DFT results

1. HfTiO4 (I-4m2), gap: G0W0: derived from HSE06, and from the Bethe-Salpeter equation (on r²SCAN's bands, from G0W0's gap), with any spin-orbit correction excitation energy of the lowest optically active exciton, including any spin-orbit correction 3.79 eV
2. YIr(BO3)2 (R-3): HSE06 density 6.32 g/cm3, energy relative to competing phases 48 meV/atom
3. thorium titanium oxide (ThTiO4) (I41/amd): r²SCAN+U magnetization M 0.00 Bohr magnetons per atom
4. Ag2CdGa12Te20 (R3): r²SCAN+rVV10 modulus of elasticity in shear 14 GPa, elastic modulus (E) 36 GPa
5. ordered Hf0.5Zr0.5O2 (Pmma), temperature: 300: Boltzmann equation in r²SCAN κl,avg (300 K, phonon BTE, r2SCAN) 13.06 W m-1 K-1, lowest directional κL at room temperature (r2SCAN) 6.28 W m-1 K-1, lattice thermal conductivity anisotropy κ_max/κ_min at room temperature (r2SCAN) 2.7, mean relative phonon linewidth at room temperature (r2SCAN) 1.7 %, relative coherence contribution to the lattice thermal conductivity at room temperature (BTE, r2SCAN) 2.63 %
6. vanadium disilicide (F222): r2SCAN average volume per atom 12.5 Å³ per atom [measured: VSi2 (P6422): volume 12.82 Å³/atom (diffraction)]
7. BaCaPCl (R3m): r2SCAN average volume per atom 30.4 Å³ per atom
8. YNi2CuZn2 (Cmmm): PBEsol modulus of elasticity in shear 59 GPa, elastic modulus (E) 154 GPa
9. Mg2HgCdZn2As4 (I41cd), temperature: 300: r2SCAN highest principal lattice thermal conductivity (LTC) at room temperature from an r2SCAN phonon BTE calculation 0.51 W m-1 K-1, average LTC at room temperature excluding isotope scattering, from r2SCAN Boltzmann transport calculations 0.48 W m-1 K-1, τ_4ph⁻¹/τ_tot⁻¹ for heat-carrying modes (r2SCAN-BTE, T = 300 K) 18.7 %, phonon mean free path at 50% cumulative lattice thermal conductivity at room temperature (BTE, r2SCAN) 44.0 nm, κph,a (300 K, r2SCAN BTE) 0.51 W m-1 K-1, b-axis lattice thermal conductivity at room temperature from the Boltzmann transport equation with r2SCAN 0.51 W m-1 K-1
10. bismuth antimonide (Bi2Sb) (Pmma), start: r²SCAN: G₀W₀@r²SCAN inelastic lifetime τ of 2 eV electrons in the G0W0 approximation 9.8 fs, hot-electron inelastic mean free path at 2 eV calculated with G0W0 14.6 nm, τh at 2 eV (G₀W₀) 9.9 fs, inelastic scattering length of holes at 2 eV in the G0W0 approximation 7.4 nm, hot-electron inelastic mean free path at 5 eV calculated with G0W0 2.2 nm
11. orthorhombic lanthanum chromite: HSE06 calculated electronic band gap 4.41 eV [measured: optical gap 3.4 eV (orthorhombic, optical measurement)]
12. ice XI (water): HSE06 with spin-orbit coupling Rashba-like share of the spin pattern at the bottom of the conduction band (HSE06 hybrid functional) 0.00 %
13. ordered Mg0.25Cd0.75Sb2 (C222): HSE06 calculated direct gap Eg^dir 0.72 eV
14. hafnium zirconium nitride (Hf2Zr3N4) (P-3m1): r2SCAN density 9.57 g/cm3, energy relative to competing phases 39 meV/atom, cohesive energy (E_coh) 7.17 eV/atom, total density of states (TDOS) at EF 0.45 per eV per atom
15. potassium sodium platinum oxide (KNaPtO2) (P21/m): r2SCAN average volume per atom 15.3 Å³ per atom
16. lead bismuth sulfide (PbBi6S4) (R-3m): r2SCAN modulus of elasticity in shear 16 GPa, elastic modulus (E) 40 GPa